1. Ga4TeSeS2 in P3m1, no. 156: PBE+D3(BJ) lattice parameter along the a axis 3.776 angstrom, unit-cell parameter c 15.85 angstrom
2. GeSi$_{2}$C$_{2}$Sn in #156: PBE lattice parameter along the a axis 3.524 angstrom, unit-cell parameter c 8.816 angstrom
3. rock-salt cadmium(II) sulfide: LDA lattice parameter along the a axis 5.333 angstrom, volumetric mass density 6.325 g/cm3, average nearest-neighbor distance 2.667 angstrom, min. internuclear distance 2.667 angstrom; vs lab value: a = 5.464 Å (powder); CdS (greenockite, hexagonal, P63mc): density 4.82 g/cm³
4. Fe$_{3}$CoPdNi in #38: PBE lattice parameter along the a axis 3.602 angstrom, b-axis lattice constant 3.722 angstrom, unit-cell parameter c 10.93 angstrom, volumetric mass density 8.876 g/cm3, average nearest-neighbor distance 2.519 angstrom, min. internuclear distance 2.476 angstrom